DFT results

| crystal | symmetry | system | observed | theory | remark | result |
|---|---|---|---|---|---|---|
| Sr₂TiIrO₆ | I4/m | - | - | MACE-MPA-0 (machine-learned potential) | - | formation energy -2.54 eV per atom |
| perovskite potassium zinc fluoride | Pm3̄m | -1.5% uniaxial strain along [001] | unstrained KZnF3 (Pm-3m): volume 13.29 Å³/atom (diffraction) | PET-OMat-S (machine-learned potential) | - | volume 14.0 Å³ per atom |
| BaMnSb₂ | I4/mmm | -1.2% biaxial strain in the (001) plane | - | MACE-MPA-0 (machine-learned potential) | not the ground state | energy relative to the unstrained cell 1.753 meV/atom; mean in-plane stress, positive in tension -0.770 GPa |
| CoNiGe | P3m1 | - | - | vdW-DF | - | magnetic moment 0.06 μB per atom |
| Ru₂CoNiAl₄ | Cmmm | - | - | PBEsol | - | density of states within about 0.2 eV of the Fermi level 0.470 states/eV per atom |
| Na₃Cu₅O₄ | Cm | -2.4% biaxial strain in the (001) plane, other dimensions held | - | PBEsol | - | computed smallest direct gap 0.926 eV |
| In₂FBr | P4/mmm | - | - | LDA | - | formation energy -1.09 eV per atom |
| HfWO₅ | C2 | +2.4% biaxial strain in the (100) plane | - | MACE-MPA-0 (machine-learned potential) | - | energy relative to the unstrained cell 10.31 meV/atom; mean in-plane stress, positive in tension 5.144 GPa |
| KYSi₂O₆ | I4̄2m | - | - | PBE+U | - | computed smallest direct gap 3.636 eV |
| MgZnO2 | C2/m | -1% uniaxial strain along [001] | - | MACE-MPA-0 (machine-learned potential) | - | volume 9.9 Å³ per atom |
| SrNi5 | P6/mmm | - | - | PBE | - | density of states within about 0.2 eV of the Fermi level 1.214 states/eV per atom; spin polarisation near the Fermi level -47.41 %; largest spin moment on one atom 0.483 μB |
| tetragonal lanthanum dicarbide | - | - | - | PBEsol | - | density of states within about 0.2 eV of the Fermi level 0.326 states/eV per atom; mean Fermi velocity 7.481 10⁵ m/s |
| BaSrZr₂O₆ | Fm3̄m | - | - | MACE-MPA-0 (machine-learned potential) | - | volume 15.1 Å³ per atom |
| InGa2P3 | P3m1 | -1% uniaxial strain along [0001] | - | PBEsol | - | lattice constant a 3.957 Å; lattice constant c 9.618 Å; density 4.420 g/cm³; mean distance to the nearest neighbour 2.374 Å; shortest distance from In to its first shell of neighbours 2.476 Å; longest distance from In to its first shell of neighbours 2.526 Å |
| CoVO4 | Cmmm | -1% biaxial strain in the (010) plane | - | PBEsol | - | longest distance from V to its first shell of neighbours 1.876 Å; strain normal to the (010) plane 0.427 % |
| TaP (tantalum phosphide) | I4₁md | on the lattice of TaAs | unstrained TaP (I41md): bulk modulus 225 GPa (synchrotron XRD in a diamond anvil cell) | PBE | - | bulk modulus 126 GPa |
| Li₂TaNbO₆ | R3 | +1.2% biaxial strain in the (0001) plane | - | PBE | - | strain normal to the (0001) plane -0.310 % |
| PbCaRu₂O₆ | I4̄2m | -1% uniaxial strain along [100] | - | MACE-MPA-0 (machine-learned potential) | - | energy relative to the unstrained cell 0.382 meV/atom; uniaxial stress, positive in tension -0.987 GPa |
| RuRhNiAl | F4̄3m | - | - | PBEsol | - | computed band gap 0.00 eV |
| Pb₂ZrSnO₆ | R3m | - | - | HSE06@PBE | - | computed band gap 4.11 eV |
| Sr₂OSe | R3̄m | on the lattice of Sr2OTe | - | PBE0@PBE | - | computed band gap 3.32 eV |
| BaPbSn2O6 | Amm2 | - | - | SevenNet-l3i5 (machine-learned potential) | - | formation energy -1.77 eV per atom |
| Y₂TaNbO₈ | C2 | - | - | PBE | - | hole mass (harmonic mean over directions) 1.870 m_e |
| MgZrH₃ | Cmcm | - | - | SCAN | - | computed band gap 0.00 eV |